Calculated properties

Calculations on t-tellurium with HSE06+D3 yield a theoretical Eg^dir of 0.45 eV. Experiment gives it a band gap of 0.33 eV.

Calculations on defect chalcopyrite mercury thiogallate with revTPSS yield a theoretical Eg^dir of 1.74 eV. As measured, it has a smallest direct gap of 2.85 eV (single crystal, 300 K, approximate, onset of direct transitions, Schottky barrier photosensitivity spectrum).

With HSE06, corrected for spin-orbit coupling, we obtain for antimony trifluoride (space group Ama2) a theoretical Eg^dir of 6.00 eV.

With PBE+D3, we obtain for BaHgSe2 (space group Pmc21) a theoretical Eg^dir of 0.95 eV. In experiments on it, the band gap is 1.56 eV (optical diffuse reflectance spectroscopy).

With r²SCANh, we obtain for NiSO4 (space group Cmcm) a theoretical Eg^dir of 4.67 eV.

With r²SCAN+D4, we obtain for B6O (space group R-3m) a theoretical Eg^dir of 2.15 eV.

With PBE, we obtain for Fe2(SeO3)3 (space group P63/m) a theoretical Eg^dir of 1.14 eV.

Calculations on TlHgCl3 (space group Pnma) with HSE06 yield a theoretical Eg^dir of 4.10 eV. In the lab, TlHgCl3 (Pnma) shows a band gap of 2.74 eV (single crystal, 292 K, optical absorption edge).